Crystal & Space group & Case & expt. & Method & Remark & Result \\
\hline
Gd6TaO12 & R-3, No. 148 & - & - & r²SCAN & - & calculated band gap 0.00 eV \\
Co2PtNiSi2 & P-4m2, No. 115 & - & - & r²SCAN & - & unit-cell edge length a 3.790 Å; cell parameter along the c axis 5.354 Å; mass per unit volume 9.236 g cm⁻³; mean nearest-neighbour distance 2.307 Å \\
FeNi9Cu2 & P4/mmm, No. 123 & -1.2% axial strain in the [001] direction & - & PET-OMat-S (machine-learned potential) & - & strain energy per atom 0.647 meV/atom; uniaxial normal stress (compression negative) -1.555 GPa \\
LiSr2AgP2 & Amm2, No. 38 & - & - & HSE06 & - & calculated band gap 1.20 eV \\
CoGa2O6 & Pnnm, No. 58 & FM state & - & r²SCAN & - & net spin moment 0.33 μ_B/atom \\
Lu2Zr2S7 & Fd-3m, No. 227 & - & - & MS0 & - & volume 23.0 Å3/atom \\
WVS4 & Cmm2, No. 35 & - & - & rSCAN & - & density of states within about 0.2 eV of the Fermi energy 0.429 states/eV per atom \\
InScZnO4 & R3m, No. 160 & - & - & r²SCAN & - & calculated minimum direct band gap 2.306 eV \\
LaFe4Al8 & I4/mmm, No. 139 & 5 GPa & - & HISS & - & net spin moment 0.74 μ_B/atom \\
AlTi4W5 & P4/mmm, No. 123 & - & - & PBEsol & doubtful & arithmetic mean of the Voigt and Reuss shear moduli 54.71 GPa; aggregate Young's modulus Y (VRH) 150.8 GPa; second-order elastic constant C11 256.7 GPa; second-order elastic constant C13 177.3 GPa; second-order elastic constant C33 298.0 GPa; Poisson's ratio (Voigt–Reuss–Hill average) 0.378 \\
CsAcTe2 & P63/mmc, No. 194 & - & - & HSE06 & - & calculated minimum direct band gap 2.964 eV; arithmetic mean of the Voigt and Reuss shear moduli 12.92 GPa; aggregate Young's modulus Y (VRH) 32.75 GPa; second-order elastic constant C11 41.44 GPa; second-order elastic constant C12 15.88 GPa; second-order elastic constant C13 14.63 GPa \\
CdZn3O4 & Cm & - & CdZn3O4 (alloy, P63mc): band gap = 2.46 eV (film, near-band-edge luminescence) & LAK & - & calculated band gap 0.97 eV \\